1. Cs2CaCd2S4 in C2/m, (010) facet, 8.4 Å thin film: DFT-LDA VBM depth below vacuum 4.5 eV
2. Heusler HfPd2Sn in Fm-3m, (110) facet, 11.5 Å thin film: optB86b-vdW (remark: doubtful: it includes the strain energy of another functional's geometry) surface energy per unit area 1.6 J m⁻²
3. Zr4CuP in P4/mcc, B substituting for P, 1 in 4: DFT (PBEsol) near-Fermi-level density of states (DOS, window half-width ≈ 0.4 eV) 0.941 states/eV per atom
4. Hf4InSn in P4/mcc, (101) facet, 4.3 Å thin film: r2SCAN meta-GGA E_vac − E_F 4.1 eV
5. dipotassium diselenide (KSe) in P-62m, neutral K_i center, K-rich environment, 36 atoms per supercell: r2SCAN+D3(BJ)-ATM (remark: doubtful: it includes the strain energy of another functional's geometry) defect formation enthalpy ΔH_f -0.7 eV
6. MnPd11 in Immm, Ag substituting for Pd (site 2 of 5), 1 in 33: r2SCAN meta-GGA (remark: not the ground state) ΔE_sub 0.1 eV
7. CaAlSi in I41md, (110) facet, 13.4 Å thin film: HSE06 hybrid DFT near-Fermi-level density of states (DOS, window half-width ≈ 0.2 eV) 0.282 states/eV per atom
8. MgIrCoAl in F-43m: optB86b-vdW near-Fermi-level density of states (DOS, window half-width ≈ 0.4 eV) 0.737 states/eV per atom
9. Lu3ScHfN4 in Cm: OFR2 near-Fermi-level density of states (DOS, window half-width ≈ 0.4 eV) 0.335 states/eV per atom
10. Fe5Si3 in P63/mcm, Rh_Si center, substitution level 1/12: BEEF-vdW (remark: doubtful: the cells may differ in a second way, such as a distortion that only some of them made, so their differences needn't come from the stated change) near-Fermi-level density of states (DOS, window half-width ≈ 0.4 eV) 0.819 states/eV per atom, spin polarization near the Fermi level -47.08 %, total spin magnetic moment of the cell 37.13 Bohr magnetons, largest local spin magnetic moment μ_spin 2.631 Bohr magnetons
11. Y4PdZn2Al in R-3m, (10-10) facet, 5.7 Å thin film: DFT-LDA near-Fermi-level density of states (DOS, window half-width ≈ 0.2 eV) 0.817 states/eV per atom
12. Ca3Ag2Al7 in R-3m, neutral C_i center, supercell size: 48 atoms, reference: pure elements: MACE-MPA-0 (machine-learned potential) defect formation enthalpy ΔH_f 1.7 eV
13. Pd2Sn in P-62m, (10-10) facet, 12.8 Å thin film: DFT (PBEsol) E_vac − E_F 4.7 eV
14. Rb4GaI5 in I4, (100) facet, 5.6 Å thin film: SG4 conduction band minimum below the vacuum level 2.1 eV
15. Hg3ZnSeTe3 in Pmm2: DFT (PBEsol) bulk modulus K 46 GPa
16. Sc3Zr3FeBi2 in P-62m, neutral V_Sc center, 27-atom simulation cell: PBEsol+DMFT largest long-lived d-shell local moment in the paramagnetic state 0.245 Bohr magnetons, largest instantaneous d-electron local moment 1.794 Bohr magnetons
17. La6PdPt3Ge4 in C2: HSE06 hybrid DFT near-Fermi-level density of states (DOS, window half-width ≈ 0.4 eV) 0.573 states/eV per atom, mixing energy relative to La3Pd2Ge2 and La3Pt2Ge2 in the Immm structure 1.324 meV per atom
18. Ba2PtZn3Ga4 in P-4m2, Ag substituting for Pt, 1 in 4: r2SCAN+SOC near-Fermi-level density of states (DOS, window half-width ≈ 0.4 eV) 0.467 states/eV per atom
19. Mg2AgInSe4 in I-42m: DFT (PBEsol) bulk modulus K 50 GPa
20. CdI2-type hafnium ditelluride, Sb_Hf center, substitution level 1/9: rev-vdW-DF2 (remark: doubtful) ΔE_sub 2.6 eV
21. AgS2 in Cc: HSE06 hybrid DFT theoretical largest energy gap near the Fermi level 2.653 eV, theoretical HOMO-LUMO energy gap ΔE_HL 2.653 eV
22. Sr3NiIrO6 in R-3c: AK13 largest local spin magnetic moment μ_spin 1.598 Bohr magnetons; vs experiment: ordered moment = 1.5 μB (rhombohedral chain structure (K4CdCl6-type), for Ni, 2 K, neutron powder diffraction)
23. Sc3Ru2PdIn3 in P-62m, (10-10) facet, 6.6 Å thin film: r2SCAN meta-GGA E_vac − E_F 3.7 eV
24. Sr2BaCd3Pb2Te8 in C2/m: SevenNet-l3i5 (machine-learned potential) E_form -0.8 eV atom⁻¹
25. Zn2GeSiAs4 in I-42m: HSE06 hybrid DFT theoretical largest energy gap near the Fermi level 0.491 eV, theoretical HOMO-LUMO energy gap ΔE_HL 0.491 eV
26. Ta2VSi2 in P4/mbm, (100) facet, 6.4 Å thin film: N12 E_vac − E_F 4.2 eV
27. IrCuZnGa in I-4m2, (100) surface, 7.6 Å film: HSE06 hybrid DFT near-Fermi-level density of states (DOS, window half-width ≈ 0.2 eV) 0.291 states/eV per atom
28. HfWN in P3m1: r2SCAN meta-GGA near-Fermi-level density of states (DOS, window half-width ≈ 0.2 eV) 0.300 states/eV per atom, ⟨v_F⟩ 6.497 10⁵ m/s
29. Hf2ZrRhAu2Al3 in Amm2, neutral Hf-on-Au antisite, 36-atom cell, from the pure elements: DFT (PBEsol) defect formation enthalpy ΔH_f 3.3 eV
30. MgLa2Zn3Al4 in P-4m2, neutral Mg_La center, supercell size: 30 atoms, reference: pure elements: r2SCAN+SOC (remark: doubtful: it includes the strain energy of another functional's geometry) defect formation enthalpy ΔH_f 3.0 eV
31. Rb3KIn4Sb4H4 in R3m: HSE06 hybrid DFT theoretical bandgap energy 1.4 eV
32. Ge7C in P-43m: DFT-LDA H_V (empirical estimate) 9.152 GPa, longitudinal wave speed c_L in a polycrystal 5.444 km/s, transverse sound velocity v_t of the polycrystalline aggregate 3.253 km/s, Debye temperature derived from elastic moduli 402.6 K